Calculated properties

[r²SCAN+rVV10] zincblende MgS: atomic volume = 22 Å³/atom [experiment: MgS (Fm-3m): volume 17.61 Å³/atom (diffraction)]
[r²SCAN+rVV10] tetradymite (Bi2STe2) (R-3m, rhombohedral): atomic volume = 32 Å³/atom [experiment: volume 32.48 Å³/atom (diffraction)]
[r²SCAN] monoclinic AsBi3S3 (P2_1/m, monoclinic): atomic volume = 28 Å³/atom
[r²SCAN] Th6MnHg2 (P-62m): atomic volume = 28 Å³/atom
[r²SCAN] monoclinic CuSb3Sn2 (Cc, monoclinic): atomic volume = 32 Å³/atom
[r²SCAN] Au5ZnGa (Cmcm): atomic volume = 17 Å³/atom
[r²SCANh] monoclinic RbSe3Tl (P2_1/c, monoclinic): atomic volume = 37 Å³/atom
[r²SCAN] LiPN2 (I-42d): atomic volume = 9 Å³/atom [experiment: volume 9.31 Å³/atom (diffraction)]
[r²SCAN] orthorhombic Sc2TeY (Pnma, orthorhombic): atomic volume = 27 Å³/atom
[r²SCAN] rhombohedral C2Nb2V (R-3m, rhombohedral), no spin: atomic volume = 12 Å³/atom
[r²SCAN] orthorhombic C5Sc4 (Pbam, orthorhombic): atomic volume = 13 Å³/atom
[r²SCAN] Y4Se3S2 (C2/m): atomic volume = 26 Å³/atom
[r²SCAN] CrB-type HfPt: atomic volume = 19 Å³/atom [experiment: HfPt (Pm-3m): volume 16.85 Å³/atom (diffraction)]
[r²SCAN] orthorhombic Dy2InSi2 (Pbam, orthorhombic): atomic volume = 22 Å³/atom
[HSE06+D3] monoclinic BaBr6Sn2 (P2_1/c, monoclinic): atomic volume = 31 Å³/atom
[HSE06] trigonal As3O8Tl (P-3, trigonal): atomic volume = 15 Å³/atom
[r²SCAN] Sc4Ti3SnO14 (R-3m): atomic volume = 11 Å³/atom
[r²SCAN+U] triclinic Ba8Ca7F56HgMo8 (P1, triclinic): atomic volume = 15 Å³/atom
[r²SCANh] Ag8Zn16InGa7S32 (I-42m): atomic volume = 21 Å³/atom
[r²SCAN+rVV10] Ti4N3 (R-3m): atomic volume = 11 Å³/atom
[r²SCAN+rVV10] PbHfS3 (Pnma): atomic volume = 23 Å³/atom [experiment: volume 23.40 Å³/atom (diffraction)]
[HSE06] cubic PbSi53 (F-43m, cubic): atomic volume = 20 Å³/atom
[r²SCAN+rVV10] stannite CuZn2InS4 (I-42m): atomic volume = 20 Å³/atom
[r²SCAN] hexagonal AlNiTh (P-62m, hexagonal): atomic volume = 19 Å³/atom
[r²SCAN+rVV10] α-PdBi2 (C2/m): atomic volume = 25 Å³/atom [experiment: volume 24.95 Å³/atom (diffraction)]
[HSE06+D3] orthorhombic MnSe36W17 (Amm2, orthorhombic): atomic volume = 19 Å³/atom
[r²SCAN] orthorhombic Fe14GaV (Cmmm, orthorhombic): atomic volume = 12 Å³/atom
[r²SCAN+rVV10] ZnSnAsP (Cc): atomic volume = 24 Å³/atom
[r²SCAN] cubic H6MnNaSr (F-43m, cubic): atomic volume = 11 Å³/atom
[r²SCAN] tetragonal MnPt5Sb (P4/mmm, tetragonal): atomic volume = 17 Å³/atom
[r²SCAN] rhombohedral Ga3Ni4Zn (R3, rhombohedral): atomic volume = 12 Å³/atom
[r²SCAN+rVV10] triclinic CuI3 (P-1, triclinic): atomic volume = 34 Å³/atom